{"compound": "alpha-GeSe", "space_group": "Pnma", "system": "sheet, 2 layers", "method": "LDA", "IP [eV]": 4.78, "experiment": "GeSe (orthorhombic (GeS-type, Pnma)): ionisation energy 5.47 eV (photoemission)"}
{"compound": "gray As", "space_group": "R-3m", "method": "LDA", "calculated energy separation between the highest filled and lowest empty states [eV]": 0.000}
{"compound": "1T-PtSSe", "system": "freestanding sheet, 3 ML", "method": "LDA", "remark": "doubtful", "E_vac − E_F [eV]": 5.57}
{"compound": "ordered Hf0.5Ti0.5SeTe", "space_group": "P2/m", "system": "Bi at the Se position, 1 of 8 replaced", "method": "PBE+D3(BJ)", "unit-cell parameter a [angstrom]": 6.395, "lattice constant b [angstrom]": 3.687, "c-axis lattice parameter [angstrom]": 6.365, "average nearest-neighbor distance at the 3-coordinate dopant site [angstrom]": 2.995, "relative variation of the volume per atom [%]": 0.813}
{"compound": "FeAlF5(100) slab", "space_group": "Immm", "system": "7.2 Å thick film", "method": "RPBE", "largest on-site spin moment [μB]": 3.552}
{"compound": "Fe3Ni2(001) slab", "space_group": "C2/m", "system": "11.0 Å thick film", "method": "PBE", "surface energy σ [J/m^2]": 2.30}
{"compound": "Ga2NP", "space_group": "P3m1", "system": "neutral N vacancy, 36-atom simulation cell, with respect to the elemental phases", "method": "PET-OMAD-S (machine-learned potential)", "energy of formation [eV]": 1.78}
{"compound": "GeSc2TiO6", "space_group": "R3", "method": "MACE-MPA-0 (machine-learned potential)", "formation energy from the elements [eV atom⁻¹]": -2.96}
{"compound": "rock-salt KCl", "space_group": "Fm-3m", "system": "(110) surface, 6.8 Å film", "method": "HSE06", "electron affinity [eV]": 1.34, "experiment": "KCl (Fm-3m): electron affinity 0.413 eV"}
{"compound": "GeIn2Te4", "space_group": "R3m", "method": "LDA", "formation energy from the elements [eV atom⁻¹]": -0.23}
{"compound": "Si5C", "space_group": "P3m1", "system": "P at the C position, 1 of 4 replaced", "method": "PBE", "unit-cell parameter a [angstrom]": 3.703, "c-axis lattice parameter [angstrom]": 8.981, "average nearest-neighbor distance at the 4-coordinate dopant site [angstrom]": 2.460, "relative variation of the volume per atom [%]": 4.711}
{"compound": "GeSi2", "space_group": "Cm", "system": "neutral Ge vacancy (site 1 of 4), 36-atom cell, Ge-rich", "method": "vdW-DF-C09", "remark": "doubtful: it includes the strain energy of another functional's geometry", "energy of formation [eV]": 3.00}